[r²SCAN] SrCaAg2Zn2Si4 (space group C222): average volume per atom = 19.0 Å^3/atom
[PET-OMAD-S (machine-learned potential)] Al1 Rh5 (space group P4/mmm): average volume per atom = 13.4 Å^3/atom
[MACE-MPA-0 (machine-learned potential)] Nb2 Ru1 (space group Fmmm): average volume per atom = 16.6 Å^3/atom
[PBEsol] Co1 Ge4 Hf2 Ti1 V4 (space group Amm2), 15 GPa: average volume per atom = 14.0 Å^3/atom
[r²SCAN] Al1 Au1 Cu1 (space group P3m1): average volume per atom = 14.6 Å^3/atom
[r²SCAN] VIr3 (space group Pm-3m): average volume per atom = 13.8 Å^3/atom; vs expt.: volume = 13.83 Å³/atom (diffraction)
[vdW-DF3-opt1] Al2 N4 Sc1 Y1 (space group P4/mmm): average volume per atom = 11.0 Å^3/atom
[GFN1-xTB (tight binding)] InGa5As6 (space group P-4m2): average volume per atom = 24.2 Å^3/atom
[PBEsol] Li3 Zn1 (space group P63/mmc): average volume per atom = 16.2 Å^3/atom
[rVV10] PF3 (space group Ama2), at 0.5 GPa: average volume per atom = 15.9 Å^3/atom
[r2SCAN-L] CsCl-type ruthenium aluminide: average volume per atom = 13.4 Å^3/atom; vs expt.: volume = 13.39 Å³/atom (diffraction)
[PBEsol] Al1 Bi1 S2 (space group P2/c): average volume per atom = 21.6 Å^3/atom
[r²SCAN] Ag1 In1 Li1 Zn1 (space group F-43m): average volume per atom = 17.0 Å^3/atom
[PBEsol] Cu1 Ga1 Ge2 O6 (space group R3): average volume per atom = 9.9 Å^3/atom
[PET-MAD-S 1.6 (machine-learned potential)] Hg3 Se1 Te2 (space group P-4m2): average volume per atom = 33.6 Å^3/atom
[r²SCAN] Ga3 In1 O6 (space group Cm): average volume per atom = 11.4 Å^3/atom
[r²SCAN] Ag2 Al2 Cu3 (space group C2/m), -2% [001] uniaxial strain: average volume per atom = 13.9 Å^3/atom
[SevenNet-l3i5 (machine-learned potential)] rhombohedral Sb (space group R-3m), +1% biaxial strain in the (11-20) plane: average volume per atom = 32.5 Å^3/atom; vs expt.: unstrained Sb (R-3m): volume = 30.20 Å³/atom (diffraction)
[r²SCAN] SiGe9 (space group I-4m2), -0.8% uniaxial strain along [110]: average volume per atom = 22.4 Å^3/atom
[HISS] Nb2 Sb3 Ta1 (space group Imm2): average volume per atom = 20.6 Å^3/atom
[optB88-vdW] Pt2 Rh1 Sc1 (space group P4/mmm), -1% [100] uniaxial strain: average volume per atom = 15.7 Å^3/atom
[PBEsol] Ag2HgSnS2Te2 (space group Fmm2): average volume per atom = 28.1 Å^3/atom
[LDA] Al1 As1 Ga1 In2 Sb3 (space group P1), ε_biax = +2% in the (001) plane: average volume per atom = 29.7 Å^3/atom
[PET-OMat-S (machine-learned potential)] Cd1 Ga1 Sc1 (space group P-6m2): average volume per atom = 20.1 Å^3/atom